DFT results

According to GGA-PBEsol, MgZnTe2 (P3m1) has a volume per atom of 31 Å^3/atom.
According to rigid-ion Morse (force field), MgZn₂O₃ (Cmc2₁) has a volume per atom of 12 Å^3/atom.
At the MACE-MPA-0+D3(BJ) (machine-learned potential) level, tetradymite-type Sb₂SeTe₂ ((0001) in-plane biaxial strain of +1.5%) shows a volume per atom of 30 Å^3/atom. Experimentally, unstrained Sb2SeTe2 (R-3m) has a volume of 30.32 Å³/atom (302 K, diffraction).
At the PBEsol+D3 level, Cs₂AgSbCl₆ (P4/mmm) (P4/mmm ordering, 33% unlike pairs) shows a calculated bandgap energy of 0.0 eV.
According to GGA-PBE, an atomically thin sheet of SnO (biaxially strained in plane by +1%) has a calculated bandgap energy of 3.0 eV.
According to AM05, BaFe₂S₃ (Cmcm) has an electronic DOS in a window of about ±0.4 eV centered on the Fermi energy of 0.627 states/eV per atom.
At the LDA level, Ag₂InGaTe₄ (Fmm2) shows an a of 8.781 angstrom, a b-axis lattice constant of 8.806 angstrom, a lattice constant c of 12.62 angstrom, a volumetric mass density of 6.199 g/cc, an avg. NN distance rNN of 2.669 angstrom and a min. In–1NN distance of 2.809 angstrom.
At the GGA-PBE level, rutile GeO2 (P42/mnm) shows a volume per atom of 10 Å^3/atom. In experiments on GeO2 (P42/mnm), the volume is 9.26 Å³/atom (diffraction).
At the vdW-DF2 level, IrRhAg₆ (P-6m2) (remark: doubtful: it includes the strain energy of another functional's geometry) shows a ΔHf of 0.4 eV atom⁻¹.
According to GGA-PBEsol, cubic BaSnO₃ (Pm-3m) has a Hill shear modulus of 96.26 GPa, a Young's modulus (Voigt–Reuss–Hill average) of 238.1 GPa, a C11 of 283.6 GPa, a C12 of 84.28 GPa and a C44 of 94.04 GPa. As measured, it has a shear modulus of 99.9 GPa (cubic, ceramic) and a Young's modulus of 244 GPa (cubic, ceramic, 298 K, about 95% dense).
According to HSE06, GeSiS₂Se₂ (C2) (C2 ordering, 50% unlike pairs) (remark: doubtful: it includes the strain energy of another functional's geometry) has a ΔE relative to the C2 ordered structure (67% unlike pairs) of 0.985 meV/atom.
At the LAK level, V₂SeS (C2/m) shows an electronic DOS in a window of about ±0.2 eV centered on the Fermi energy of 0.883 states/eV per atom.